DFT results

1. SrBiO2Br (P21/m), (010) slab, film thickness 4.2 Å: r2SCAN+D3(BJ)-ATM computed smallest direct gap 3.574 eV
2. CsBC2F8 (P21/m): HSE06 hybrid DFT computed smallest direct gap 8.360 eV
3. magnesium mercury zinc selenide Mg2HgZn2Se5 (R3m), (11-20) slab, film thickness 4.1 Å: HSE03 computed smallest direct gap 2.880 eV
4. CdSiN2 (I-42d), (110) slab, film thickness 10.1 Å: HSE06 hybrid DFT computed smallest direct gap 2.732 eV
5. BiSbSe2Te (R3m), sheet, 1 monolayer: rev-vdW-DF2 computed smallest direct gap 1.201 eV [experiment: bulk BiSbSe2Te (alloy, R-3m): band gap = 0.16 eV (300 K, onset of infrared transmittance)]
6. niobium copper selenide NbCuSe2 (P63mc), (11-20) slab, film thickness 8.8 Å: HSE06 hybrid DFT computed smallest direct gap 0.432 eV
7. CdCl2 (R-3m), sheet, 1 layer: GLLB-SC computed smallest direct gap 6.663 eV [experiment: bulk CdCl2 (R-3m): band gap = 6.4 eV (single crystal, near-normal-incidence reflectance)]
8. CuTeSeCl (P21/c), sheet, 1 monolayer: HSE06+D3 computed smallest direct gap 2.306 eV